DFT results

DFT-PBEsol gives Ag2TlBiCl6 (R3) a lattice parameter along the a axis of 7.050 angstrom, a lattice constant c of 18.92 angstrom, a mass density of 5.148 g/cm3, a mean nearest-neighbour distance of 2.703 angstrom and an average nearest-neighbor distance around Ag (CN = 6) of 2.730 angstrom.

DFT (r2SCAN) predicts that TiPtNi2 (P4/mmm) has a lattice parameter along the a axis of 3.707 angstrom, a lattice constant c of 3.692 angstrom, a mass density of 11.79 g/cm3 and a mean nearest-neighbour distance of 2.616 angstrom.

DFT (r2SCAN) gives tetragonal Zr₂Cd (I4/mmm) a lattice parameter along the a axis of 3.094 angstrom, a lattice constant c of 13.95 angstrom, a mass density of 7.333 g/cm3 and a mean nearest-neighbour distance of 3.094 angstrom.

As measured, HfS2 (P-3m1) has a = 3.635, c = 5.856 Å and a density of 6.03 g/cm³ (hexagonal, theoretical density). r2SCAN+D3(BJ) gives CdI2-type HfS₂ a lattice parameter along the a axis of 3.620 angstrom, a lattice constant c of 5.864 angstrom, a mass density of 6.054 g/cm3, a mean nearest-neighbour distance of 2.534 angstrom, a shortest S–X distance (X in the first shell) of 2.534 angstrom and a maximum first-shell bond length around sulfur of 2.534 angstrom.

DFT (r2SCAN) gives trigonal Co₂Al₂Si (P3̄m1) (-2% [0001] uniaxial strain) a lattice parameter along the a axis of 3.876 angstrom, a lattice constant c of 4.808 angstrom, a mass density of 5.307 g/cm3, a mean nearest-neighbour distance of 2.352 angstrom, a shortest Al–X distance (X in the first shell) of 2.379 angstrom and a maximum first-shell bond length around aluminum of 2.819 angstrom.

Experimentally, VNi2 (Immm) has a = 2.559, b = 3.549, c = 7.641 Å (diffraction, on the paper's own axes). DFT-PBEsol predicts that Pt2Mo-type VNi₂ has a lattice parameter along the a axis of 2.494 angstrom, a b lattice parameter of 3.523 angstrom, a lattice constant c of 7.505 angstrom, a mass density of 8.479 g/cm3 and a mean nearest-neighbour distance of 2.488 angstrom.

hybrid DFT (HSE06) gives K2CdBr4 (C2/m) a lattice parameter along the a axis of 14.39 angstrom, a b lattice parameter of 4.271 angstrom, a lattice constant c of 8.739 angstrom, a mass density of 3.633 g/cm3, a mean nearest-neighbour distance of 2.928 angstrom and a β (conventional cell) of 119.7 degrees.

DFT (r2SCAN) gives cubic V₃Ru (Fm3̄m) a lattice parameter along the a axis of 5.945 angstrom, a mass density of 8.025 g/cm3 and a mean nearest-neighbour distance of 2.574 angstrom.

DFT (r2SCAN) predicts that orthorhombic HfTi₃CN (Amm2) has a lattice parameter along the a axis of 3.141 angstrom, a b lattice parameter of 7.029 angstrom, a lattice constant c of 7.316 angstrom, a mass density of 7.157 g/cm3 and a mean nearest-neighbour distance of 2.121 angstrom.

DFT (r2SCAN) gives ScGaAu2O6 (P2/m) a lattice parameter along the a axis of 6.307 angstrom, a b lattice parameter of 3.067 angstrom, a lattice constant c of 6.463 angstrom, a mass density of 8.244 g/cm3, a mean nearest-neighbour distance of 1.985 angstrom and a β (conventional cell) of 103.1 degrees.

DFT (r2SCAN) gives trigonal ordered Mg₀.₅Zn₀.₅S (P3m1) (+2% [11̄00] uniaxial strain) a lattice parameter along the a axis of 3.961 angstrom, a lattice constant c of 6.353 angstrom, a mass density of 3.000 g/cm3, a mean nearest-neighbour distance of 2.368 angstrom, a shortest S–X distance (X in the first shell) of 2.338 angstrom and a maximum first-shell bond length around sulfur of 2.463 angstrom.

r2SCAN+D3(BJ) gives monoclinic ordered SnS₁.₅Se₀.₅ (C2/m) a lattice parameter along the a axis of 16.15 angstrom, a b lattice parameter of 3.703 angstrom, a lattice constant c of 12.45 angstrom, a mass density of 4.721 g/cm3, a mean nearest-neighbour distance of 2.581 angstrom and a β (conventional cell) of 128.8 degrees.

r2SCAN+D3(BJ) predicts that orthorhombic Sb₄Se₃ (Pnma) (1.5 GPa) has a lattice parameter along the a axis of 9.338 angstrom, a b lattice parameter of 8.345 angstrom, a lattice constant c of 10.69 angstrom, a mass density of 5.774 g/cm3, a mean nearest-neighbour distance of 2.587 angstrom and a shortest Sb–X distance (X in the first shell) of 2.560 angstrom.

DFT (r2SCAN) gives LuScIn4S8 (C2/m) a lattice parameter along the a axis of 13.56 angstrom, a b lattice parameter of 7.732 angstrom, a lattice constant c of 7.794 angstrom, a mass density of 4.639 g/cm3, a mean nearest-neighbour distance of 2.585 angstrom and a β (conventional cell) of 124.9 degrees.

DFT-PBEsol gives SrH4O2Br2 (C2/m) a lattice parameter along the a axis of 9.702 angstrom, a b lattice parameter of 9.311 angstrom, a lattice constant c of 4.516 angstrom, a mass density of 2.519 g/cm3, a mean nearest-neighbour distance of 1.440 angstrom and a β (conventional cell) of 113.6 degrees.

In experiments on BaZrO3 (cubic, Pm-3m), the density is 6.26 g/cm³ (theoretical (X-ray) density). hybrid DFT (HSE06) gives tetragonal BaZrO₃ (I4/mcm) a lattice parameter along the a axis of 5.927 angstrom, a lattice constant c of 8.386 angstrom, a mass density of 6.235 g/cm3, a mean nearest-neighbour distance of 2.261 angstrom and an average nearest-neighbor distance around Zr (CN = 6) of 2.097 angstrom.